HSE run on Ruddlesden–Popper Na2La2Ti3O10, at 8 GPa finished: calculated direct band gap = 3.707 eV; vs expt.: Na2La2Ti3O10 (I4/mmm) at ambient pressure: band gap 3.5 eV (powder)
r²SCAN run on orthorhombic dilithium chromate (Li2CrO4) in Cmcm, #63 finished: calculated direct band gap = 2.776 eV
HSE run on trigonal Ga5AlN6 in P3m1, #156 finished: calculated direct band gap = 3.496 eV
HSE06@PBE run on monoclinic aluminum orthoniobate (AlNbO4) in P21/c, #14 finished: calculated direct band gap = 4.203 eV
revPBE run on rhombohedral ordered Mg0.5Zn0.5O in R-3m, #166, +2.4% biaxial strain in the (0001) plane finished: calculated direct band gap = 2.930 eV; vs expt.: Mg0.5Zn0.5O (alloy, P63mc): band gap 4.5 eV (film)
HSE06@PBE run on trigonal WSSe in P-3m1, #164, +3% biaxial strain in the (0001) plane finished: calculated direct band gap = 1.818 eV; vs expt.: WSSe (alloy, P63/mmc): optical gap 1.77 eV (1 layer, micro-photoluminescence peak)
HSE06@PBE run on tetragonal HfZrSi2O8 in I-4m2, #119 finished: calculated direct band gap = 7.398 eV
r²SCAN run on orthorhombic SbNbO4 in Cmmm, #65 finished: calculated direct band gap = 0.593 eV; vs expt.: SbNbO4 (Pna21): band gap 3.1 eV (powder)
DFT-LDA run on tetragonal lanthanum aluminum oxide (LaAlO3) in I4/mcm, #140 finished: calculated direct band gap = 3.415 eV; vs expt.: LaAlO3 (perovskite, R-3c): band gap 5.6 eV
HSE06@PBE run on β-quartz silicon(IV) oxide, +1.5% uniaxial strain along [1-100], other dimensions held finished: calculated direct band gap = 7.594 eV; vs expt.: unstrained SiO2 (P42/mnm): optical gap 8.75 eV (single crystal, 290 K, optical absorption threshold)
r2SCAN+rVV10 run on ScGaAl2N4 in Pm finished: calculated direct band gap = 3.720 eV
rVV10 run on hexagonal ordered W0.25Mo0.75Se2 in P-6m2, #187 finished: calculated direct band gap = 1.198 eV
GGA-PBE run on tetragonal ordered Hf0.5Zr0.5S2 in P-4m2, #115 finished: calculated direct band gap = 0.909 eV
PBEsol+D3(BJ) run on cubic ordered Mg0.75Zn0.25O in Pm-3m, #221 finished: calculated direct band gap = 3.622 eV
HSE06@PBE run on monoclinic GaAlO3 in Cm, #8, +0.8% biaxial strain in the (001) plane finished: calculated direct band gap = 4.752 eV; vs expt.: GaAlO3 (alloy, R-3c): band gap 6.45 eV (film, XPS energy-loss onset)
PBE0@PBE run on orthorhombic HfZr2GeO8 in Amm2, #38, at 3 GPa finished: calculated direct band gap = 5.086 eV
PBE0 run on cubic ordered InSb0.25As0.75 in P-43m, #215 finished: calculated direct band gap = 0.796 eV
PBE+D3 run on tetragonal Cu2InAlS4 in I-4, #82, +2% biaxial strain in the (001) plane finished: calculated direct band gap = 0.617 eV
HSE06@PBE run on tetragonal barium aluminum tantalate (Ba2AlTaO6) in P4/mmm, #123, +2% biaxial strain in the (001) plane finished: calculated direct band gap = 3.025 eV
HSE06@PBE run on trigonal Mg4GeSiO8 in P3m1, #156 finished: calculated direct band gap = 5.914 eV
GW (G₀W₀@LDA) run on tetragonal KMgSb in P4/nmm, #129 finished: calculated direct band gap = 2.067 eV
HSE06@PBE run on trigonal InAl2As3 in P3m1, #156 finished: calculated direct band gap = 1.579 eV
GGA-PBEsol run on wurtzite SiGe in P63mc finished: calculated direct band gap = 0.407 eV
vdW-DF-cx run on monoclinic ScAl3O6 in Cm, #8, +3.6% biaxial strain in the (100) plane finished: calculated direct band gap = 4.218 eV
HSE06@PBE run on monoclinic Ge4SSeTe2 in Pm, #6 finished: calculated direct band gap = 1.037 eV
HSE06@PBE run on AlB2N3 in Cm finished: calculated direct band gap = 4.631 eV
HSE06@PBE run on trigonal ordered Ga0.5Al0.5N in P3m1, #156, +0.5% biaxial strain in the (10-10) plane finished: calculated direct band gap = 3.829 eV
PBE0@PBE run on rhombohedral Ga2AlInO6 in R3, #146, at 2 GPa finished: calculated direct band gap = 5.199 eV
HSE06@PBE run on tetragonal ordered Ga0.75Al0.25As in I-42m, #121 finished: calculated direct band gap = 1.587 eV; vs expt.: Ga0.75Al0.25As (alloy, F-43m): band gap 1.81 eV (film, 300 K, direct, reflectivity)
GGA-PBE run on NbVO5 in Cm, -1.5% biaxial strain in the (001) plane finished: calculated direct band gap = 2.031 eV
HSE06@PBE run on gallium mononitride (GaN) finished: calculated direct band gap = 2.940 eV; vs expt.: band gap 3.39 eV (2H, 300 K)
HSE run on Zn4Se3S in P-43m finished: calculated direct band gap = 2.673 eV